[PET-MAD-S 1.6+D3(BJ) (machine-learned potential)] monoclinic Sb2SeTe2 [C2/m]: mean atomic volume = 30.8 A^3/atom; vs experiment: Sb2SeTe2 (R-3m): volume = 30.32 Å³/atom (302 K, diffraction)